First-principles data

Calculations on cubic InWTi2 [Fm-3m] with r²SCAN yield a mass density of 9.58 g/cm^3, an energy above the convex hull of competing phases of 107 meV/atom, an atomization energy per atom of 5.05 eV per atom and an electronic DOS g(E_F) of 0.71 per eV per atom.
With r²SCAN, we obtain for the (001) surface of BaSr2RhO5 [Immm] a surface energy σ of 1.1 J/m².
With the study of doping limits (r²SCAN, against HSE06's band edges), we obtain for monoclinic Be2MgSe3 [Cc] an E_C − E_F at the n-type doping limit of 0.46 eV.
With r²SCAN, we obtain for orthorhombic HfY2O5(011) surface [Cmcm] a surface energy σ of 1.1 J/m².
With r²SCAN, we obtain for cubic CdAg2Lu [Fm-3m] a ΔH_f of -0.3 eV per atom.
With r²SCAN, against HSE06's band edges, we obtain for a N-on-O substitution in wurtzite ZnO [P63mc] a donor transition level below the conduction band minimum of 1.71 eV, an acceptor level above the VBM of 1.57 eV, an ionization energy of the deepest defect level, measured from the nearer band edge of 0.96 eV, a defect emission peak energy of 1.16 eV and a classical energy barrier to non-radiative capture at the defect of 0.82 eV.
With r²SCAN, we obtain for monoclinic SnHgAg2Se2S2 [C2] a r2SCAN high-frequency relative permittivity of 10.11.
With r²SCAN, we obtain for triclinic W2CuDyO8 [P-1] (remark: 4f moments left out) a total magnetic moment per atom of 0.0 μ_B/atom.
Calculations on the (310) surface of Cu3Ir4O12 [Im-3] with RPBE yield a RPBE ΔE_ads(*O) of 1.79 eV, a RPBE E_ad(OH) of 0.29 eV and a RPBE-calculated ΔE_ads(O) − ΔE_ads(OH) of 1.50 eV.
Calculations on rhombohedral As2Se3 [R-3m] with r²SCAN+D4 yield an E_exf per unit area of 17.5 meV/Å² and an exfoliation energy E_exf (dispersion term omitted) of 5.07 meV/Å².
With r²SCAN, we obtain for tetragonal Nb4SrO6 [P4/mmm] a G of 114 GPa and an E of 289 GPa.
Calculations on tetragonal GaZrY [I4/mmm] with PBEsol yield a mass density of 6.03 g/cm^3, an energy above the convex hull of competing phases of 16 meV/atom and an electronic DOS g(E_F) of 1.06 per eV per atom.
Calculations on CdSiP2 [I-42d] with DD-r²SCANH with spin-orbit coupling yield a calculated band gap of 2.1 eV. Experiment gives it a band gap of 2.2 eV.
With r²SCAN, we obtain for orthorhombic SnTl3Cs(110) surface [Cmcm] a ΔE_ads of undissociated CH4 at the r²SCAN level of -0.09 eV.
With r²SCAN+rVV10, we obtain for orthorhombic ScSbS3 [Pnma] a mass density of 3.80 g/cm^3, an energy above the convex hull of competing phases of 1 meV/atom and an atomization energy per atom of 4.51 eV per atom.
With r²SCANh, we obtain for triclinic Ga31BiO48 [P1] a ΔH_f of -2.0 eV per atom.
Calculations on cubic Zn2Ti3N(210) surface [P4132] with r²SCAN+rVV10 yield a surface energy σ of 2.5 J/m².
With r²SCAN, we obtain for a neutral vacancy on the Co sublattice in tetragonal Al4CoFe2 [I4/mmm] a change in total cell magnetization due to one vacancy of 1.72 μ_B.
Calculations on La4TaN5 [I4] with r²SCAN yield a total magnetic moment per atom of 0.0 μ_B/atom.
Calculations on orthorhombic InPtDy [Pnma] with r²SCAN yield a cell volume per atom of 22 Å³ per atom. As measured, InPtDy (P-62m) has a volume of 21.29 Å³/atom (diffraction).
With r²SCANh, we obtain for cubic In26BN27 [F-43m] a ΔH_f of -0.1 eV per atom.
Calculations on HgTi6N4 [Cmcm] with r²SCAN+rVV10 yield a total magnetic moment per atom of 0.0 μ_B/atom.
Calculations on the (0001) surface of ilmenite-type CuVO3 [R-3] with the study of adsorption in HSE06+D4 (starting from r²SCAN's structures) yield an E_ads(H) from HSE06+D4 of -0.87 eV.
With HSE06, we obtain for triclinic Ba2C4O4N4 [P-1] a ΔH_f of -1.3 eV per atom.